Calculated properties

[rigid-ion Morse (force field)] MnGeO₃ (R3c) (remark: doubtful): softest optical mode frequency at q = 0 (negative if unstable) = 10.28 cm^-1
[DFT (r2SCAN)] CuAu-ordered GaAlAs2 (P-4m2), +2% uniaxial strain along [001]: strain-induced change in total energy = 2.450 meV/atom, axial stress under uniaxial loading (tensile positive) = 1.722 GPa
[DFT-PBEsol] K₄MoCO₆ (C2): formation energy per atom = -1.64 eV/atom
[DFT-PBEsol] YMn₂Sb₂ (P3̄m1): magnetic moment = 0.00 Bohr magnetons per atom
[SevenNet-l3i5 (machine-learned potential)] Na₂TaSbO₆ (R3̄) (remark: without LO-TO splitting): highest optical phonon frequency at Γ = 864 cm^-1
[DFT-PBE] Mg₆Zn₂GaN (P4/mmm): formation energy per atom = 0.07 eV/atom
[rev-vdW-DF2] SnCdSSe (Pm), +1.5% biaxial strain in the (001) plane: cell parameter a = 4.200 Å, unit-cell parameter b = 4.175 Å, c-axis lattice parameter = 11.29 Å, crystallographic density Dx = 5.739 g cm⁻³, ⟨dNN⟩ = 2.705 Å, minimum first-shell coordination distance d_min of S = 2.662 Å
[PBE+D3(BJ)] W₂SSe₃ (P3̄m1) (remark: without LO-TO splitting): highest optical phonon frequency at Γ = 413 cm^-1
[MS2] Na₂Ti₂Sb₂O (I4/mmm), +2.4% biaxial strain in the (001) plane: magnetic moment = 0.22 Bohr magnetons per atom
[DFT-PBEsol] Mg₄SnZnO₆ (P2/m), at 6 GPa: volume = 10.2 Å³/atom
[DFT-PBEsol] ZrMoN₂ (P6̄m2), +3% biaxial strain in the (0001) plane, other dimensions held: mean density of states in a window of roughly ±0.2 eV centred on EF = 0.260 states/eV per atom, Fermi velocity averaged over the Fermi surface = 2.210 10⁵ m/s, strain-induced change in total energy = 38.50 meV/atom, average in-plane stress (tensile positive) = 18.23 GPa
[AM05] wurtzite GaP (P63mc), -0.5% biaxial strain in the (0001) plane: orientationally averaged effective hole mass (harmonic average) = 0.245 m_e [experiment: unstrained GaP (phase not stated): hole mass 0.6 m_e (4 K)]
[DFT (LDA)] CdZn5S3Se3 (Cm), +1.5% biaxial strain in the (100) plane: orientationally averaged effective hole mass (harmonic average) = 0.313 m_e, strain-induced change in total energy = 3.633 meV/atom, average in-plane stress (tensile positive) = 1.971 GPa
[PBE+U] Gd2GeAs2 (Ibam): volume = 26.6 Å³/atom
[GLLB-SC] Zr₃SiO₈ (P4̄3m), +2.4% uniaxial strain along [110] (remark: doubtful): orientationally averaged effective hole mass (harmonic average) = 3.923 m_e
[PET-OMAD-S (machine-learned potential)] Si3C2Ge (I-4m2) (remark: without LO-TO splitting): highest optical phonon frequency at Γ = 734 cm^-1
[DFT-PBEsol] FeB (Pnma): formation energy per atom = -0.46 eV/atom [experiment: formation enthalpy -71.1 kJ/mol (orthorhombic, 298.15 K)]
[LAK] SnGeSi₂O₈ (Cmm2): conduction-band effective mass = 0.33 m_e
[SevenNet-0 (machine-learned potential)] GaAlN2 (P3m1): volume = 11.2 Å³/atom
[MEAM (force field)] L12 PtNi₃ (Pm3̄m): volume = 12.0 Å³/atom
[rev-vdW-DF2] GaN (P6₃/mmc) (remark: doubtful): c-axis lattice parameter = 7.121 Å
[PBE+D3(BJ)] LaTe₃ (Cmcm), +2% uniaxial strain along [010], other dimensions held: mean density of states in a window of roughly ±0.2 eV centred on EF = 0.232 states/eV per atom, strain-induced change in total energy = 2.005 meV/atom, axial stress under uniaxial loading (tensile positive) = 1.024 GPa
[PBE+D3(BJ)] InGa3Te4 (P3m1), -0.8% biaxial strain in the (0001) plane: strain-induced change in total energy = 1.088 meV/atom, average in-plane stress (tensile positive) = -0.650 GPa
[DFT (LDA)] SnSiO₄ (Cmmm): volume = 9.7 Å³/atom
[DFT-PBEsol] Ca₃ZrHf₂O₉ (P4/mmm): conduction-band effective mass = 0.51 m_e
[GW (G0W0@PBEsol)] AlGa₃SbP₃ (R3m): calculated lowest direct band-gap energy E_dir = 0.926 eV
[DFT (r2SCAN)] IrPdGe₂ (P2₁): mean density of states in a window of roughly ±0.2 eV centred on EF = 0.494 states/eV per atom
[PBEsol+D3(BJ)] trigonal Se, -2.25% uniaxial strain along [11-20], other dimensions held (remark: doubtful: it relaxed to a cell whose proportions differ from the given one's by over 8%): calculated E_gap = 0.08 eV [experiment: unstrained Se (P3121): band gap 1.85 eV]
[DFT-PBE] YAlN₂ (R3m): conduction-band effective mass = 0.25 m_e
[DFT (r2SCAN)] Ag₂CuSn (P3m1): volume = 18.2 Å³/atom
[DFT-PBEsol] Ti₂Ru₄IrAl₃ (P4mm), -2.4% biaxial strain in the (001) plane: volume = 13.2 Å³/atom
[DFT-PBEsol] KFe₂Se₃ (Cmcm): magnetic moment = 0.94 Bohr magnetons per atom